When Pa2AsS in P4/mmm, no. 123 is calculated with r2SCAN (remark: the magnetic order is undecided), the maximum on-site magnetic moment is 0.47 μ_B, the μ_0M is 0.10 T, the abs(P(E_F)) is 46 % and the min(E_non-FM) − E_FM is 2.6 meV per magnetic atom.

We ran r2SCAN on Zn2AsN3 in Cmc2_1, no. 36 and found that its bulk modulus B_0 is 170 GPa.

We ran spin-polarised G0W0@HSE06 on InMoO3 in R3c, no. 161 (start: HSE06) and found that its separation between the conduction band edge and the lowest unoccupied d level in G₀W₀ starting from HSE06 is 1.86 eV.

We ran r2SCAN on AlPO4 in F222 and found that its formation energy is -2.6 eV atom⁻¹. When AlPO4 (berlinite, P3121) is measured, the formation enthalpy is -1692 kJ/mol (298 K).

When InZrSbO6 in P2_1, no. 4 is calculated with r2SCAN+rVV10, the D_calc is 6.33 g cm⁻³, the ΔE vs. competing phases is 37 meV per atom and the E_coh is 5.59 eV atom⁻¹.

We ran r2SCAN+rVV10 on GdCu3O3 in P2/c, no. 13 and found that its calculated bandgap is 0.6 eV.

We ran PBEsol on YCoGe in Pnma and found that its mean atomic volume is 17 A^3/atom.

When Au2Sc2SnS4 in Amm2, no. 38 is calculated with r2SCAN+rVV10, the mean atomic volume is 22 A^3/atom.

We ran r2SCAN on Fe3TcO8 in C2, no. 5 and found that its net magnetic moment μ is 0.0 μB per atom.

We ran r2SCAN+U, by a search for non-collinear orders on copper(III) oxide (Cu2O3) in R-3c, no. 167 and found that its net magnetic moment (non-collinear calculation) is 0.00 μB per formula unit.

We ran r2SCAN on Lu3Be2Si3 in Cmcm and found that its mean atomic volume is 17 A^3/atom.

We ran r2SCAN on Nb2Mn4Si5 in Ibam, no. 72 and found that its formation energy is -0.5 eV atom⁻¹.

When Co2NbN2 in C2/m is calculated with r2SCAN+rVV10, the bulk modulus B_0 is 250 GPa.

When the (112) surface of MoMn in Cmme, no. 67 is calculated with r2SCAN, the vacuum work function is 4.5 eV.

We ran r2SCAN+U on NiIn3O6 in Pa-3 and found that its mean atomic volume is 12 A^3/atom.

When Cu2O in Fd-3m is calculated with r2SCAN+rVV10, the D_calc is 3.27 g cm⁻³ and the E_coh is 3.91 eV atom⁻¹. Experimentally, Cu2O (Pn-3m) has a density of 6 g/cm³ (293 to 298 K) and a cohesive energy of 3.7809 eV per atom (standard enthalpy of atomisation at 298 K).

When CrRuO4 in P21/c is calculated with r2SCAN, the net magnetic moment μ is 0.0 μB per atom.

We ran r2SCAN+U on FeF3 in P21/m and found that its bulk modulus B_0 is 28 GPa. Measurements on FeF3 (R-3c) find a bulk modulus of 12 GPa (powder, high-pressure energy-dispersive X-ray diffraction).

We ran r2SCAN on the (100) surface of NaLi2B3C3 in Pnma and found that its surface formation energy is 1.0 J/m^2.

When MnCoRhAs in F-43m, no. 216 is calculated with r2SCAN, the bulk modulus B_0 is 179 GPa.

When YGeRuO6 in P-31c, no. 163 (transition: Néel) is calculated with r2SCAN fit to orders, the θ_CW (fit to energies of magnetic configurations) is -182 K.

When Nb7Ge3 in P6_3mc, no. 186 is calculated with r2SCAN, the mean atomic volume is 18 A^3/atom.

We ran r2SCAN on LaYGa2O6 in I4_1/a, no. 88 and found that its net magnetic moment μ is 0.0 μB per atom.

We ran r2SCAN on Mg2MnNi4Sn in I4/mmm, no. 139 and found that its formation energy is -0.2 eV atom⁻¹.

When the (021) surface of LaNi2Rh5B2 in Cmmm, no. 65 is calculated with PBEsol, the vacuum work function is 3.8 eV.

When Sr2Al6O11 in Pnnm, no. 58 is calculated with r2SCAN, the D_calc is 3.79 g cm⁻³, the ΔE vs. competing phases is -3 meV per atom and the E_coh is 6.30 eV atom⁻¹.

When HfFeCu2 in Pmmn, no. 59 is calculated with r2SCAN, the formation energy is 0.0 eV atom⁻¹.

When Mn2MoN3 in Cm, no. 8 is calculated with r2SCAN, the mean atomic volume is 12 A^3/atom.

When Ga2SiS5 in Pc, no. 7 is calculated with r2SCAN+rVV10, the formation energy is -0.8 eV atom⁻¹.

We ran r2SCAN on K3Na2Sr3Nb4Mo4O24 in P4/mmm, no. 123 and found that its mean atomic volume is 13 A^3/atom.

When CaMo4Au2 in Pmma, no. 51 is calculated with r2SCAN, the D_calc is 10.62 g cm⁻³, the ΔE vs. competing phases is 207 meV per atom, the E_coh is 4.61 eV atom⁻¹ and the density of states at the Fermi energy is 0.64 per eV per atom.

When alpha-gallium oxide in R-3c, no. 167 is calculated with HSE06, the bulk modulus K at the HSE06 level is 236 GPa, the HSE06 shear modulus G is 103 GPa and the HSE06 Young's modulus is 271 GPa. Measurements on it find a bulk modulus of 220 GPa (powder, synchrotron X-ray diffraction in a diamond-anvil cell). Measurements on Ga2O3 (R-3c) find a Young's modulus of 283.4 GPa (film, (0001) face, nanoindentation). Measurements on Ga2O3 (β, C2/m) find a shear modulus of 88 GPa (Voigt average from measured single-crystal stiffnesses).